Calculated properties

## Ag3Zn (space group Pm-3m)
DFT (PBEsol) results
volume per atom: 16.0 Å³/atom

## Li₃Zn₂SbO₆ (space group C2/m, No. 12)
DFT (PBE) results
volume per atom: 10.0 Å³/atom

## NaNbO3 (space group R3c)
RPBE results
volume per atom: 12.8 Å³/atom
experiment: volume = 11.93 Å³/atom (84 K, diffraction)

## KNi₂Se₂ (space group I4/mmm, No. 139)
DFT (r2SCAN) results
volume per atom: 19.9 Å³/atom
experiment: volume = 20.49 Å³/atom (diffraction)

## TiPtSi₂ (space group Pmn2₁, No. 31)
DFT (PBE) results
volume per atom: 15.5 Å³/atom

## C (space group Fmmm, No. 69)
rev-vdW-DF2 results
volume per atom: 8.8 Å³/atom
experiment: volume = 8.74 Å³/atom (diffraction)

## SnSi₃Ge₄ (space group P4̄3m, No. 215)
DFT (r2SCAN) results
volume per atom: 23.0 Å³/atom

## Sn2GeSi (space group C2)
DFT (PBE) results
volume per atom: 29.0 Å³/atom

## Mg₆SiGe₂ (space group Immm, No. 71)
SevenNet-0+D3(BJ) (machine-learned potential) results
volume per atom: 20.9 Å³/atom

## TaSnS₄ (space group P2/m, No. 10)
PBE+D3(BJ) results
volume per atom: 21.3 Å³/atom

## AlGa₃P₂As₂ (space group Fmm2, No. 42)
PET-MAD-S 1.6+D3(BJ) (machine-learned potential) results
volume per atom: 21.2 Å³/atom

## TeO3 (space group Pnma)
MACE-MPA-0+D3(BJ) (machine-learned potential) results
volume per atom: 12.0 Å³/atom
experiment: TeO3 (R-3c): volume = 11.35 Å³/atom (diffraction)

## ZrTiO₄ (space group I4₁/a, No. 88)
DFT (PBEsol) results
volume per atom: 10.6 Å³/atom

## K2LiAs (space group Cmcm)
DFT (PBE) results
volume per atom: 30.9 Å³/atom

## InGa₂AlO₆ (space group P1, No. 1)
DFT (PBE) results
volume per atom: 11.4 Å³/atom

## Al3GaP4 (space group P-43m)
revPBE results
volume per atom: 21.3 Å³/atom

## Ge₂Sn₃SiN₈ (space group Pm, No. 6)
SevenNet-l3i5+D3(BJ) (machine-learned potential) results
volume per atom: 14.1 Å³/atom

## ScTaO4 (space group I-4m2)
SevenNet-l3i5+D3(BJ) (machine-learned potential) results
volume per atom: 13.3 Å³/atom

## GeSiO₄ (space group Pc, No. 7)
DFT (PBEsol) results
volume per atom: 15.3 Å³/atom

## Pd₁₂InPb₃ (space group Im3̄m, No. 229)
MACE-MPA-0 (machine-learned potential) results
volume per atom: 17.3 Å³/atom

## OsPtO4 (space group Cmmm)
MACE-MPA-0 (machine-learned potential) results
volume per atom: 11.2 Å³/atom

## NaZnAs (space group P4/nmm, No. 129)
PET-OMat-S (machine-learned potential) results
volume per atom: 21.0 Å³/atom

## Hg₆MgZnS₆Se₂ (space group Cm, No. 8)
DFT (PBEsol) results
volume per atom: 25.1 Å³/atom

## In₂GaAl₃Sb₅As (space group Cm, No. 8)
optB88-vdW results
volume per atom: 31.3 Å³/atom

## WMoO₆ (space group Cmm2, No. 35)
DFT (PBEsol) results
volume per atom: 14.0 Å³/atom

## Co₂Ni₂GeSi₃ (space group Amm2, No. 38)
MACE-MPA-0 (machine-learned potential) results
remark: doubtful: it relaxed to a cell whose proportions differ from the given one's by over 8%
volume per atom: 11.8 Å³/atom

## GeSi₅ (space group C2/m, No. 12)
DFT (LDA) results
volume per atom: 19.9 Å³/atom

## Ba₃Ge₂ (space group P4₃2₁2, No. 96)
DFT (PBEsol) results
volume per atom: 33.2 Å³/atom

## rutile HfO₂ (space group P4₂/mnm, No. 136)
revPBE results
volume per atom: 13.0 Å³/atom
experiment: HfO2 (P21/c): volume = 11.53 Å³/atom (diffraction)

## CdZnO₂ (space group P3m1, No. 156)
DFT (PBE) results
volume per atom: 14.6 Å³/atom

## Ta₂W₂SSe₇ (space group Pm, No. 6)
PBE+D3(BJ) results
volume per atom: 20.3 Å³/atom

## SiGeN₂O (space group P2₁, No. 4)
DFT (r2SCAN) results
volume per atom: 12.8 Å³/atom